{"compound": "Ba4CsGe3(213) slab", "space_group": "I4/mcm, #140", "method": "r2SCAN+rVV10", "surface formation energy [J/m2]": 0.53}
{"compound": "Ba3Pb6Se7Te2(2-1-12) slab", "space_group": "P-31m, #162", "method": "r2SCAN+rVV10", "ionization potential [eV]": 4.47}
{"compound": "Rb2CoTe3O12", "space_group": "R-3m", "method": "r2SCAN+U", "volume per atom [A^3/atom]": 13.8}
{"compound": "Li2CoN", "space_group": "P6/mmm", "method": "r²SCAN", "largest atom-resolved magnetic moment [μB]": 1.44, "spontaneous magnetization [T]": 0.00, "unsigned degree of spin polarisation at E_F [%]": 0.00, "FM stabilisation energy against the most favourable competing order [meV per magnetic atom]": -394}
{"compound": "Be9C3N2", "space_group": "Immm, #71", "method": "r²SCAN", "bulk modulus B_0 [GPa]": 195}
{"compound": "AlAs4CdGaSn(100) slab", "space_group": "I-4, #82", "method": "r²SCAN", "surface formation energy [J/m2]": 0.71}
{"compound": "ScMo2", "space_group": "Fd-3m", "method": "r²SCAN", "mass density [g/cm³]": 7.24, "E_coh [eV atom⁻¹]": 5.07, "D(E_F) [per eV per atom]": 1.011}
{"compound": "C2CaO6Zn", "space_group": "Pmna, #53", "method": "PBE0", "volume per atom [A^3/atom]": 12.2}
{"compound": "CsSc3Th2S6", "space_group": "P-3m1", "method": "r²SCAN", "volume per atom [A^3/atom]": 22.5}
{"compound": "H3LiO5S", "space_group": "Pna21, #33", "method": "an optimally tuned hybrid (PBE-based)", "computed band gap indirectness (E_dir − E_g) from the optimally tuned hybrid [eV]": 0.00, "tuned percentage of short-range HF exchange [%]": 43.9, "spread Ω of the Wannier function used in the optimal tuning [Å²]": 2.90}
{"compound": "Ca14H4O38Ti13", "space_group": "Pm, #6", "method": "r2SCAN+U", "volume per atom [A^3/atom]": 11.4}
{"compound": "NaCl-type cadmium(II) selenide", "measured": "CdSe (P63mc): volume = 28.05 Å³/atom (diffraction)", "method": "r2SCAN+rVV10", "volume per atom [A^3/atom]": 22.6}
{"compound": "In3Pt5", "space_group": "R3m, #160", "system": "neutral vacant platinum site", "method": "r²SCAN", "change in total cell magnetization due to one vacancy [μB]": 0.00}
{"compound": "Ba3O9Ta2V", "space_group": "P-3m1, #164", "method": "r²SCAN", "magnetization M [μB/atom]": 0.00}
{"compound": "AgHg2InSe4", "space_group": "Cm, #8", "method": "r2SCAN+rVV10", "mass density [g/cm³]": 6.93, "decomposition energy (negative if stable) [meV/atom]": 29, "E_coh [eV atom⁻¹]": 2.61, "D(E_F) [per eV per atom]": 0.01}
{"compound": "Li47MoNO23", "space_group": "Pm, #6", "method": "r²SCAN", "elastic shear modulus [GPa]": 44, "Young's modulus E [GPa]": 109}
{"compound": "Ni2O7Y2", "space_group": "Fd-3m, #227", "method": "r²SCAN", "mass density [g/cm³]": 5.73, "decomposition energy (negative if stable) [meV/atom]": 16, "E_coh [eV atom⁻¹]": 5.68}
{"compound": "GeLiNi", "space_group": "P63/mmc, #194", "method": "r²SCAN", "ΔE_f [eV atom⁻¹]": -0.34}
{"compound": "CuN7Sc2Ti6", "space_group": "P4332, #212", "method": "r²SCAN", "computed band-gap energy [eV]": 0.00}
{"compound": "MoN3TiV", "space_group": "P21/m, #11", "method": "r²SCAN", "ΔE_f [eV atom⁻¹]": -1.19}
{"compound": "Ge5La3", "space_group": "Cmcm, #63", "method": "r²SCAN", "magnetization M [μB/atom]": 0.00}
{"compound": "Ag3O4Ta", "space_group": "C2/c, #15", "method": "HSE", "computed band-gap energy [eV]": 2.14}
{"compound": "B33 AlZr(041) slab", "method": "r²SCAN", "E_vac − E_F [eV]": 4.25}
{"compound": "ordered Ge0.25Si0.75", "space_group": "I-42d, #122", "method": "HSE06+D3", "computed lowest direct bandgap [eV]": 1.13, "computed band gap with SOC [eV]": 1.00, "mass density [g/cm³]": 3.24, "decomposition energy (negative if stable) [meV/atom]": 9}